| compound | symmetry | method | V/N [Å³/atom] | experiment |
|---|---|---|---|---|
| monoclinic Al2GaPN2 | No. 5 | PET-OMAD-S (machine-learned potential) | 11.4 | - |
| ScCr6Ge6 | P6/mmm | r2SCAN | 13.8 | - |
| tetragonal WPt4 | No. 87 | r2SCAN | 15.2 | - |
| monoclinic Nb2NiPt | No. 12 | PBEsol | 14.9 | - |
| orthorhombic ordered Mg0.5Hg0.5Te | No. 31 | HSE06 | 34.5 | - |
| orthorhombic Ti5Ni4Pd2Al | No. 44 | PBEsol | 13.5 | - |
| triclinic Ga4Al2PSb2As3 | No. 1 | PBEsol | 24.1 | - |
| wurtzite BeO | P63mc | MACE-MPA-0 (machine-learned potential) | 7.1 | volume = 6.90 Å³/atom (diffraction) |